{"formula": "Na3PO4", "sg": "Pnma, orthorhombic", "xc": "r2SCAN meta-GGA", "static εr": 8.0}
{"formula": "GaSBr", "sg": "Pnma, orthorhombic", "xc": "HSE06 hybrid DFT", "calculated electronic band gap [eV]": 3.34}
{"formula": "ordered Mg0.75Zn0.25", "sg": "P63/mmc, hexagonal", "xc": "r2SCAN, for the best-conducting or the mean polarisation", "first plasmon energy Ep (best-conducting or mean polarisation) [eV]": 11.55}
{"formula": "Pa3NaO8", "sg": "C2/m, monoclinic", "xc": "r2SCAN+rVV10", "average volume per atom [Å³ per atom]": 13.0}
{"formula": "Ti2ZnCaO6", "sg": "P42mc, tetragonal", "xc": "r2SCAN with independent particles and HSE06's gap, at long wavelengths", "IPA birefringence Δn(0) in the static limit": 0.027, "n(0) (IPA)": 2.28}
{"formula": "willemite (Zn2SiO4)", "xc": "r2SCAN meta-GGA", "static εr": 6.9, "experiment": "static permittivity 6.6 (polycrystal, millimetre-wave dielectric measurement)"}
{"formula": "Bi2Te2Se", "sg": "P-3m1", "xc": "rev-vdW-DF2", "average volume per atom [Å³ per atom]": 33.6}
{"formula": "InKO2", "sg": "R-3m, rhombohedral", "xc": "G₀W₀@r2SCAN (with r2SCAN's spin-orbit coupling added)", "calculated G0W0+SOC direct band gap [eV]": 4.45, "calculated difference between the direct and fundamental band gaps (G0W0+SOC) [eV]": 0.13}